Simulation summary

When Co2MgPb (P4/mmm, No. 123) is calculated with LDA, the elastic constant C13 is 113.5 GPa, the elastic constant C33 is 183.0 GPa, the elastic constant C44 is 82.19 GPa, the Poisson's ratio (Hill average) is 0.291, the longitudinal speed of sound in a polycrystal is 4.696 km/s and the transverse speed of sound in a polycrystal is 2.550 km/s.

We ran LDA on Br6KSc2 (P-31m, No. 162) and found that its calculated band gap is 0.00 eV.

We ran GGA-PBEsol on TiPdNiAl (P-6m2) (+2% biaxial strain in the (10-10) plane) and found that its energy relative to the unstrained cell is 9.027 meV/atom and its mean in-plane stress, positive in tension is 5.008 GPa.

When W2VS5Te (P3m1) is calculated with PBEsol+DMFT, the largest lasting moment of a d shell in the paramagnet is 0.518 μB, the largest instantaneous moment of a d shell is 1.829 μB and the mass enhancement of the quasiparticles is 1.501.

When Ni4SbZr (F-43m, No. 216) is calculated with GGA-PBEsol, the volume is 13.4 Å³ per atom.

We ran HSE on BiPSc2 (P63/mmc, No. 194) and found that its formation energy is -1.26 eV per atom.

We ran GGA-PBEsol on MgNiSn2O6 (R3) and found that its mean electron effective mass is 0.27 electron masses.

We ran SG4 on Al7N2P5 (I-4m2, No. 119) (constrained to the Ga7N2P5 lattice) and found that its calculated smallest direct gap is 0.772 eV.

When BiSbSe3 (Cm, No. 8) is calculated with MACE-MPA-0 (machine-learned potential), the volume is 31.8 Å³ per atom.

When Al12CoPt3 (P4/mmm, No. 123) ((001) in-plane biaxial strain of -2.25%, no out-of-plane cell relaxation) is calculated with r²SCAN, the density of states within about 0.4 eV of the Fermi level is 0.375 states/eV per atom and the mean in-plane stress, positive in tension is -8.765 GPa.

When TaVCo2 (P21/m) is calculated with r²SCAN, the volume is 13.0 Å³ per atom.

In the lab, La2O7Zr2 (Fd-3m) shows a volume of 14.26 Å³/atom (diffraction). When La2O7Zr2 (C2/m, No. 12) is calculated with r²SCAN, the volume is 18.2 Å³ per atom.

When Pb4SSe2Te (Cccm, No. 66) is calculated with mTASK (remark: doubtful), the hole mass (harmonic mean over directions) is 0.142 m_e.

In experiments on AuBiCa (F-43m), the volume is 26.80 Å³/atom (diffraction). We ran LAK on AuBiCa (P63mc, No. 186) and found that its volume is 28.3 Å³ per atom.

We ran LDA on Sb4S3 (R-3m) (+2% biaxial strain in the (0001) plane, other dimensions held) and found that its energy relative to the unstrained cell is 8.588 meV/atom and its mean in-plane stress, positive in tension is 2.649 GPa.

We ran HISS on Mn4Si7 (P-4c2, No. 116) (uniaxial strain ε = -1.6% along [001]) (remark: doubtful) and found that its hole mass (harmonic mean over directions) is 1.546 m_e.

When Hf4InC2Sb (P-6m2) (at 7.5 GPa) is calculated with r²SCAN, the lattice constant a is 3.301 Å, the lattice constant c is 14.08 Å, the density is 12.18 g/cm³, the mean distance to the nearest neighbour is 2.440 Å, the shortest distance from Sb to its first shell of neighbours is 2.939 Å and the longest distance from Sb to its first shell of neighbours is 3.301 Å.

We ran evGW0@r2SCAN on Sn3S5Se (R3) and found that its calculated smallest direct gap is 2.518 eV.

We ran rev-vdW-DF2 on C2F6Fe6Si (P-31m, No. 162) (remark: doubtful) and found that its formation energy is -0.84 eV per atom.

We ran GGA-PBEsol on stannite Ag2Se4SiZn (biaxial ε∥ = -1.5%, (001) plane) and found that its calculated smallest direct gap is 0.394 eV.

We ran r²SCAN on Mg2O5Zn3 (Imm2, No. 44) and found that its longest distance from Mg to its first shell of neighbours is 1.965 Å.

We ran MACE-MPA-0 (machine-learned potential) on Al3N4Sc (R3m, No. 160) ((11-20) in-plane biaxial strain of -2.25%, no out-of-plane cell relaxation) and found that its energy relative to the unstrained cell is 15.19 meV/atom and its mean in-plane stress, positive in tension is -9.606 GPa.

When TlPbBr3 (Pnma) is calculated with GW (G0W0@r2SCAN), the calculated smallest direct gap is 3.898 eV.

When C2CuN3 (Pnma, No. 62) (at a pressure of 8 GPa) is calculated with HSE, the calculated band gap is 3.32 eV.

We ran r2SCAN+rVV10 on α-MoNiO4 (biaxial ε∥ = +0.8%, (001) plane) (remark: doubtful) and found that its mean electron effective mass is 1.90 electron masses.

When Mo3Pd (Pm-3n, No. 223) is calculated with HSE, the bulk modulus is 275 GPa.

We ran r²SCAN on NaBiTi2O6 (P4mm) and found that its transverse speed of sound in a polycrystal is 2.490 km/s and its elastic Debye temperature is 355.3 K.

We ran HSE06+D3 on C2H6N4Se2 (P21/c, No. 14) (at a pressure of 3 GPa) and found that its density is 2.888 g/cm³, its mean distance to the nearest neighbour is 1.182 Å, its shortest distance from H to its first shell of neighbours is 1.020 Å, its longest distance from H to its first shell of neighbours is 1.031 Å and its change in volume is -12.56 %.

When CrF6Pb (R-3m, No. 166) (constrained to the PbRhF6 lattice) is calculated with HSE, the net magnetic moment is 0.25 μB per atom.

When MgSeTe4Zn4 (R3m, No. 160) is calculated with PET-OMat-S+D3(BJ) (machine-learned potential) (remark: without LO-TO splitting), the highest zone-center phonon frequency is 302 cm⁻¹.

We ran MACE-MPA-0 (machine-learned potential) on Ta5Mn2 (C2/m) and found that its formation energy is -0.11 eV per atom.

When α-CF4 (biaxial ε∥ = +1%, (001) plane) is calculated with GW (G0W0@r2SCAN), the calculated smallest direct gap is 14.66 eV.